Compound & Symmetry & Case & Theory & net spin moment [μB/atom] & observed \\
\hline
half-Heusler MnPtSn & F-43m & +2% biaxial strain in the (111) plane & PBEsol & 1.20 & unstrained MnPtSn (C1b, F-43m): saturation moment per atom 1.17 μB \\
Sb2IrCoO6 & P4mm & - & rev-vdW-DF2 & 0.15 & - \\
Mn4AsP3 & P-6m2 & - & PBE & 1.07 & - \\
bcc Fe & Im-3m & - & PBEsol & 2.19 & saturation moment per atom 2.22 μB (bulk) \\
L10 NiFe & P4/mmm & +1.5% biaxial strain in the (100) plane & PBEsol & 1.59 & unstrained Fe0.5Ni0.5 (alloy, Fm-3m): saturation moment per atom 1.65 μB (magnetisation) \\
Li2FeO2 & P-3m1 & on the lattice of Li2MnO2 & vdW-DF & 0.80 & - \\
AgCrS2 & R3m & spins ferromagnetic & r2SCAN & 0.75 & - \\
Mg2Co3Pt3C2 & P-4m2 & - & r2SCAN & 0.50 & - \\